ScIn3GaN5 (R3m, rhombohedral), (11-20) face, slab thickness = 3.4 Å by r2SCAN+rVV10 → ionization potential 4.91 eV
SnI2 (C2/m, monoclinic), atomically thin sheet, 2-layer stack by HSE03 → ionization potential 6.15 eV [experiment: SnI2 (C2/m): ionisation energy 5.64 eV (film, UPS)]
CsCNSe (Pnma, orthorhombic), (010) face, slab thickness = 15.9 Å by WC → ionization potential 5.05 eV
PdF4 (Fdd2, orthorhombic), (100) face, slab thickness = 11.5 Å by HISS → ionization potential 11.05 eV
Rb4Au2O (C2/m), (010) surface, 6.5 Å film by HISS+SOC → ionization potential 3.54 eV
BiSbTe3 (R3m, rhombohedral), atomically thin sheet, 2-layer stack by r2SCAN+D3(BJ) (remark: doubtful) → ionization potential 5.11 eV
In2Sb2Se3Te3 (C2/m, monoclinic), atomically thin sheet, 2-layer stack by HSE12 → ionization potential 5.72 eV
SrVO3 (P21/m, monoclinic), (010) face, slab thickness = 5.9 Å by r2SCAN+D3(BJ)-ATM → ionization potential 3.35 eV
Ca2BN2Cl (Pnma, orthorhombic), (001) face, slab thickness = 13.4 Å by HSE06 → ionization potential 3.26 eV
SbSeO, sulfur at the antimony position (S_Sb) in a sheet, 1 out of 10 by mBEEF (remark: doubtful) → ionization potential 5.38 eV
Cs2VF4 (I4/mmm, tetragonal), (001) face, slab thickness = 7.3 Å by r²SCAN (remark: not the ground state) → ionization potential 0.92 eV
AlVO4 (C2/m), (001) surface, 6.0 Å film by BEEF-vdW → ionization potential 7.32 eV
Cu2ZnSnSeTe3 (Cm, monoclinic), (010) face, slab thickness = 4.2 Å by GAM → ionization potential 5.15 eV
CoTeMoO6, atomically thin sheet by PBEsol → ionization potential 5.88 eV
CsInBr3 (P-1), (010) surface, 22.5 Å film by HSE06 → ionization potential 6.40 eV
Pb2O3 (P21/c, monoclinic), (001) face, slab thickness = 7.2 Å by PBEsol → ionization potential 5.56 eV
Hf2Zr3Se7Te3 (Cm, monoclinic), atomically thin sheet, 1-layer slab by v2-sregTM → ionization potential 5.12 eV
In3Al2P2As3 (Imm2, orthorhombic), (100) face, slab thickness = 6.2 Å by PBEsol → ionization potential 5.11 eV
Ag3PTe4 (Pmn21, orthorhombic), (100) face, slab thickness = 8.7 Å by BLYP → ionization potential 4.33 eV
ordered PbS0.8Te0.2 (Immm, orthorhombic), (100) face, slab thickness = 8.5 Å by PBEsol → ionization potential 4.24 eV
Cs2ZrCl4Br2 (C2/m, monoclinic), (100) face, slab thickness = 12.8 Å by PBEsol → ionization potential 6.13 eV
Ag2SnSe3 (Fdd2, orthorhombic), (010) face, slab thickness = 19.2 Å by r²SCAN → ionization potential 5.59 eV
Rb2KAt3 (P-3m1, trigonal), (11-20) face, slab thickness = 5.2 Å by BEEF-vdW → ionization potential 5.46 eV
SbSeCl (R-3m, rhombohedral), atomically thin sheet, 1-layer slab by TASK (remark: doubtful) → ionization potential 6.81 eV
RbLiTeCl6 (P312, trigonal), (11-20) face, slab thickness = 9.9 Å by HSE12s → ionization potential 7.45 eV
MgPbSnS3 (P3m1, trigonal), (11-20) face, slab thickness = 9.9 Å by HISS → ionization potential 4.69 eV
Nb3ReSe8 (Cm, monoclinic), atomically thin sheet, 1-layer slab by mBEEF → ionization potential 5.80 eV
CdZn3S2Se2 (Cm, monoclinic), (010) face, slab thickness = 5.9 Å by PBEsol → ionization potential 5.80 eV
Cs2TlCl5 (I4mm, tetragonal), (100) face, slab thickness = 7.7 Å by LDA → ionization potential 7.09 eV
Ag2HgGeS3Se (Cm, monoclinic), (010) face, slab thickness = 15.9 Å by r²SCAN → ionization potential 6.24 eV
Hg5Se3Te2 (Imm2), (100) surface, 8.9 Å film by PBEsol (remark: doubtful: the cells may differ in a second way, such as a distortion that only some of them made, so their differences needn't come from the stated change) → ionization potential 5.12 eV
Ag2GeS2Se (Cmc21, orthorhombic), (110) face, slab thickness = 6.0 Å by PBEsol → ionization potential 5.66 eV